Calculated properties

* TiMoCN (space group R3m): r2SCAN D(E) averaged from about 0.2 eV below to about 0.2 eV above EF 0.370 states/eV per atom, average electron speed at the Fermi level 5.414 10⁵ m/s
* ReSSe (space group P-6m2): revPBE D(E) averaged from about 0.2 eV below to about 0.2 eV above EF 0.869 states/eV per atom
* TiNb2CN2 (space group I4mm), +1.6% uniaxial strain along [001]: r2SCAN D(E) averaged from about 0.2 eV below to about 0.2 eV above EF 0.375 states/eV per atom
* TiPdZn2 (space group P4/mmm), -0.8% biaxial strain in the (100) plane: PBEsol D(E) averaged from about 0.2 eV below to about 0.2 eV above EF 0.813 states/eV per atom, average electron speed at the Fermi level 3.421 10⁵ m/s, strain energy Es 0.522 meV atom⁻¹, mean biaxial stress (tension positive) -0.503 GPa
* SnTiO2Se (space group Pmm2), lattice fixed to that of SnTiO2S: LDA D(E) averaged from about 0.2 eV below to about 0.2 eV above EF 0.062 states/eV per atom
* B2 NiGa (space group Pm-3m): PBE D(E) averaged from about 0.2 eV below to about 0.2 eV above EF 0.449 states/eV per atom, average electron speed at the Fermi level 6.794 10⁵ m/s
* MnPtSb (space group F-43m): r2SCAN D(E) averaged from about 0.2 eV below to about 0.2 eV above EF 0.298 states/eV per atom, average electron speed at the Fermi level 8.170 10⁵ m/s, DOS spin polarization near EF 44.63 %, max. atomic spin moment ms 4.029 μ_B [measured: ordered moment = 4.02 μB (for Mn, XMCD sum rules)]
* MoReS3Se (space group P3m1), ε_biax = -1.5% in the (0001) plane, all other strains zero: PBE+D3(BJ) D(E) averaged from about 0.2 eV below to about 0.2 eV above EF 0.343 states/eV per atom, strain energy Es 5.591 meV atom⁻¹, mean biaxial stress (tension positive) -3.432 GPa
* MnZrPTe2, nanosheet: LDA D(E) averaged from about 0.2 eV below to about 0.2 eV above EF 0.448 states/eV per atom, DOS spin polarization near EF -67.56 %, max. atomic spin moment ms 2.070 μ_B
* TiCoNiSi2 (space group I-4m2): PBE D(E) averaged from about 0.2 eV below to about 0.2 eV above EF 0.787 states/eV per atom
* Fe3Ni3AlSb (space group Amm2), +1.5% biaxial strain in the (001) plane, other dimensions held: PBEsol D(E) averaged from about 0.2 eV below to about 0.2 eV above EF 0.850 states/eV per atom, DOS spin polarization near EF -34.38 %, max. atomic spin moment ms 2.084 μ_B, strain energy Es 6.660 meV atom⁻¹, mean biaxial stress (tension positive) 5.693 GPa
* ZrTaNbN3 (space group Imm2), +1% uniaxial strain along [100]: PBE D(E) averaged from about 0.2 eV below to about 0.2 eV above EF 0.389 states/eV per atom, strain energy Es 1.245 meV atom⁻¹, longitudinal stress in uniaxial tension (+) or compression (−) 3.420 GPa
* VSe2 (space group Imma): PBEsol D(E) averaged from about 0.2 eV below to about 0.2 eV above EF 0.390 states/eV per atom, DOS spin polarization near EF 93.65 %, max. atomic spin moment ms 1.035 μ_B
* Ti2GaC MAX phase: PBEsol D(E) averaged from about 0.2 eV below to about 0.2 eV above EF 0.329 states/eV per atom
* MgCu2ZnO4 (space group Pmmm): PBEsol D(E) averaged from about 0.2 eV below to about 0.2 eV above EF 0.358 states/eV per atom
* MoReSe4 (space group P-6m2), at 3 GPa: LDA (VWN) D(E) averaged from about 0.2 eV below to about 0.2 eV above EF 0.493 states/eV per atom
* ReMoO6 (space group P4/mmm), (001) biaxial strain, ε = +1%: PBEsol D(E) averaged from about 0.2 eV below to about 0.2 eV above EF 0.155 states/eV per atom
* B11 ZrAg (space group P4/nmm), -1.5% biaxial strain in the (100) plane, other dimensions held: LDA D(E) averaged from about 0.2 eV below to about 0.2 eV above EF 0.542 states/eV per atom, average electron speed at the Fermi level 5.124 10⁵ m/s, strain energy Es 7.977 meV atom⁻¹, mean biaxial stress (tension positive) -4.621 GPa
* CoPt2Ni (space group Cm), uniaxial [100] strain of -1.5%: r2SCAN+rVV10 D(E) averaged from about 0.2 eV below to about 0.2 eV above EF 0.896 states/eV per atom, average electron speed at the Fermi level 3.400 10⁵ m/s, DOS spin polarization near EF -66.04 %, max. atomic spin moment ms 2.080 μ_B
* MgZnGeSb2 (space group P-6m2): PBEsol D(E) averaged from about 0.2 eV below to about 0.2 eV above EF 0.385 states/eV per atom
* K2SnWO6 (space group P4/mmm): PBE D(E) averaged from about 0.2 eV below to about 0.2 eV above EF 0.086 states/eV per atom
* L10 MnGa: PBE D(E) averaged from about 0.2 eV below to about 0.2 eV above EF 0.481 states/eV per atom, average electron speed at the Fermi level 5.020 10⁵ m/s, DOS spin polarization near EF -29.62 %, max. atomic spin moment ms 2.580 μ_B, ħω_p (directional average) 5.448 eV, basal-plane Drude plasma energy ħω_p 4.969 eV
* SrZrTe6, nanosheet, both in-plane lattice constants changed by +0.75%: PBEsol D(E) averaged from about 0.2 eV below to about 0.2 eV above EF 0.399 states/eV per atom, strain energy Es 1.647 meV atom⁻¹, mean in-plane stress (σxx + σyy)/2 (negative in compression) 1.451 N/m
* SnSTe, nanosheet, lattice fixed to that of MoSTe: LDA D(E) averaged from about 0.2 eV below to about 0.2 eV above EF 0.945 states/eV per atom